First-principles data

With r2SCAN+rVV10, we obtain for the Mg2ZnSe2S (110) surface in Cmc21 an E_vac − E_VBM of 6.51 eV.

With r2SCAN+rVV10, we obtain for MgZnSn2As4 in I-4 a shallow-donor binding energy in the hydrogenic effective-mass approximation of 3.9 meV, an effective donor Bohr radius aD of 133.0 Å and an effective static dielectric constant seen by a point charge of 13.8.

With DFT (r2SCAN), we obtain for KZn4Sb3O12 in R3 a mean atomic volume of 12.6 Å³/atom. In experiments on it, the volume is 12.44 Å³/atom (293 K, diffraction).

With DFT (r2SCAN), we obtain for Cl at an interstitial site in Zr3GaC in Cmcm a binding energy of an extra chlorine atom to the host lattice of -0.96 eV, an effective volume of one added chlorine atom of 20.7 Å3 and a change in total magnetic moment of the cell on adding one Cl atom of 0.00 Bohr magnetons.

Calculations on the Na6CuGe2 (01-12) surface in R-3m with DFT (r2SCAN) yield a γ_surf of 0.38 J/m2.

Calculations on aragonite-type BaCO3 with r2SCAN+rVV10 yield a crystal density of 4.40 g/cm3, an energy relative to competing phases of -390 meV/atom and a cohesive energy of 6.19 eV/atom. As measured, it has a density of 4.3 g/cm³ (synthetic).

Calculations on Ti3InB in Pm-3m (no spin) with DFT (r2SCAN) yield a mean atomic volume of 16.1 Å³/atom.

With DFT (r2SCAN), we obtain for NiGe2 in Cmce an average formation energy E_f for a vacancy set of 0.49 eV.

With r2SCANh, we obtain for Ba3In4Bi4 in Immm a crystal density of 7.20 g/cm3 and an energy relative to competing phases of 61 meV/atom.

Calculations on TaNb5C4 in C2/m with DFT (r2SCAN) yield a crystal density of 8.83 g/cm3, an energy relative to competing phases of 54 meV/atom, a cohesive energy of 7.67 eV/atom and a N(EF) of 0.28 per eV per atom.

With DFT (r2SCAN), we obtain for Fe at an interstitial site in AlTaO4 in C2/m a binding energy of an extra iron atom to the host lattice of -3.46 eV, an effective volume of one added iron atom of 4.8 Å3 and a change in total magnetic moment of the cell on adding one Fe atom of 2 Bohr magnetons.

With DFT (r2SCAN), we obtain for the GdRu2B2 (110) surface in Fddd a γ_surf of 2.01 J/m2.

Calculations on the CdZnSi2As4 (101) surface in I-4 with DFT (r2SCAN) yield a γ_surf of 0.72 J/m2.

Calculations on fcc Cu with DFT (r2SCAN) yield a crystal density of 9.23 g/cm3, a cohesive energy of 3.89 eV/atom and a N(EF) of 0.285 per eV per atom. When Cu (Fm-3m) is measured, the density is 8890 kg/m³ (fcc) and the cohesive energy is 81 kcal/mol (fcc).

Calculations on the Li2BaGeO4 (001) surface in I-42m with r2SCAN+rVV10 yield a γ_surf of 0.93 J/m2.

With DFT (r2SCAN), we obtain for K4UO5 in P-1 a calculated smallest direct gap of 2.43 eV.